DFT results

BaSrO2 (space group R-3m, #166), interstitial Br atom by r2SCAN, against HSE06's band edges -> donor ionisation energy (EC − ED) 2.16 eV, ionisation energy of the defect's deepest level with respect to the closer band edge 1.91 eV
Mn5As4 (space group Cmc21, #36) by r2SCAN -> ΔHf -0.42 eV/atom
Hf3Pd12Cd (space group P4/mmm, #123) by r2SCAN -> average volume per atom 15.8 Å3/atom
Nowotny–Juza lithium zinc nitride by G0W0 with spin-orbit coupling -> calculated E_gap 1.99 eV; vs experimental value: band gap = 1.91 eV (at an unstated temperature)
HfNiRh2 (space group P4/mmm), (101) surface by r2SCAN -> surface energy σ 2.42 J/m2
Mg3ZnSe4 (space group Pmn21, #31) by r2SCAN -> ρ_calc 3.72 g/cm^3, decomposition energy ΔEd (compound minus competing phases) 10 meV atom⁻¹, crystal binding energy relative to isolated atoms 3.40 eV/atom
HgCd3S4 (space group P-43m), (211) surface by r2SCAN+rVV10 -> surface energy σ 0.61 J/m2
AgScSe2 (space group R3m), neutral Ag vacancy by r2SCAN+rVV10 -> change in net spin moment caused by a single vacancy 0.00 μ_B
TiSi2O6 (space group C2/c, #15) by r2SCAN+rVV10 -> calculated E_gap 3.87 eV
Hf2Te (space group C2/m, #12) by PBEsol -> ρ_calc 11.58 g/cm^3, decomposition energy ΔEd (compound minus competing phases) -6 meV atom⁻¹, N(EF) 0.74 per eV per atom
Y2Hf2N3(10-17) surface (space group R-3m, #166) by the study of adsorption in HSE06+D4 (starting from r2SCAN's structures) -> oxygen adsorption energy E_ads at the HSE06-D4 level -3.581 eV
Zn2GaPN4 (space group Pmn21, #31) by r2SCAN -> K0 198 GPa
Cu2Cr3TaS8 (space group R-3m) by r2SCAN -> average volume per atom 17.6 Å3/atom
RbAuO2 (space group Cmcm, #63) by r2SCAN -> average volume per atom 21.6 Å3/atom; vs experimental value: volume = 20.89 Å³/atom (diffraction)
Zn2Ga2O5 (space group R3m, #160), interstitial Cu atom by the study of a defect (r2SCAN, against HSE06's band edges) -> formation energy of the defect with the Fermi level at mid-gap, under growth conditions that favour it 0.84 eV, interstitial formation energy at mid-gap (elemental reference) 0.84 eV
Hg4CdSe5(116) surface (space group I-4m2, #119) by r2SCAN -> surface energy σ 0.24 J/m2